Simulation summary

cubic perovskite KNiF3 (under biaxial strain of -0.75% in the (001) plane) was studied in DFT (r2SCAN) (remark: not the ground state), where its frequency of the lowest Γ-point optical mode (negative values denote imaginary frequencies) equals 130.1 cm⁻¹. Within SevenNet-l3i5 (machine-learned potential), ordered Ge0.875Sn0.125 (P3m1) (under biaxial strain of +3% in the (0001) plane) is found to have a frequency of the lowest Γ-point optical mode (negative values denote imaginary frequencies) of 40.83 cm⁻¹. Within DFT (PBEsol), BaZrO3 (Cmmm) (cell parameters taken from PbZrO3) is found to have a frequency of the lowest Γ-point optical mode (negative values denote imaginary frequencies) of 68.59 cm⁻¹. GeO2 (I41/amd) was studied in DFT (PBEsol), where its frequency of the lowest Γ-point optical mode (negative values denote imaginary frequencies) equals 191.8 cm⁻¹, its relative permittivity εr (electronic contribution, averaged over directions) equals 4.037, its n_avg (long-wavelength limit, mean over directions) equals 2.009 and its ne − no equals 0.012. Experiment gives GeO2 (P42/mnm) an electronic permittivity of 4.1 (in the basal plane). Experiment gives GeO2 (crystalline, 4-coordinated Ge, P3121) a refractive index of 1.708 (at 589 nm, mean over crystal directions if anisotropic). Experiment gives GeO2 (hexagonal, P3121) a size of the birefringence of 0.04. Mn2CoFe (P4/mmm) was studied in SevenNet-l3i5 (machine-learned potential) (remark: doubtful: it relaxed to a cell whose proportions differ from the given one's by over 8%), where its frequency of the lowest Γ-point optical mode (negative values denote imaginary frequencies) equals 173.6 cm⁻¹. Bi2O2Se (I4/mmm) was studied in DFT-LDA, where its frequency of the lowest Γ-point optical mode (negative values denote imaginary frequencies) equals 42.58 cm⁻¹. Within SevenNet-0 (machine-learned potential), MnPb3Se2Te2 (Pm) (remark: not the ground state) is found to have a frequency of the lowest Γ-point optical mode (negative values denote imaginary frequencies) of 20.67 cm⁻¹. ordered In0.5Al0.5N (Pmn21) was studied in DFT (PBEsol), where its frequency of the lowest Γ-point optical mode (negative values denote imaginary frequencies) equals 99.66 cm⁻¹. Within r2SCAN+rVV10, La2Si2O7 (Fd-3m) (uniaxial strain ∥ [001]: -0.8%) is found to have a frequency of the lowest Γ-point optical mode (negative values denote imaginary frequencies) of 42.73 cm⁻¹. AgCu2Ni (F-43m) was studied in SevenNet-0 (machine-learned potential), where its frequency of the lowest Γ-point optical mode (negative values denote imaginary frequencies) equals 135.7 cm⁻¹. Hf3Si3N8 (R-3m) was studied in PET-OMat-S+D3(BJ) (machine-learned potential), where its frequency of the lowest Γ-point optical mode (negative values denote imaginary frequencies) equals 107.8 cm⁻¹. ordered Sn0.5Si0.5C (P-4m2) (under biaxial strain of +1% in the (100) plane) was studied in DFT (PBEsol), where its frequency of the lowest Γ-point optical mode (negative values denote imaginary frequencies) equals 228.6 cm⁻¹, its relative permittivity εr (electronic contribution, averaged over directions) equals 8.605 and its n_avg (long-wavelength limit, mean over directions) equals 2.933. Mg2CdZnO4 (P4mm) (-0.8% uniaxial strain along [110]) was studied in DFT (PBEsol), where its frequency of the lowest Γ-point optical mode (negative values denote imaginary frequencies) equals 90.34 cm⁻¹. AlBNP (P-6m2) (ε_biax = +1.5% in the (0001) plane, all other strains zero) was studied in PBE+D3(BJ), where its frequency of the lowest Γ-point optical mode (negative values denote imaginary frequencies) equals 51.16 cm⁻¹. Si7C9 (Pmm2) was studied in rVV10, where its frequency of the lowest Γ-point optical mode (negative values denote imaginary frequencies) equals -233.6 cm⁻¹. Within DFT (PBEsol), GaAl2PAs2 (P3m1) (at 1.5 GPa) is found to have a frequency of the lowest Γ-point optical mode (negative values denote imaginary frequencies) of 58.47 cm⁻¹ and a relative permittivity εr (electronic contribution, averaged over directions) of 10.07.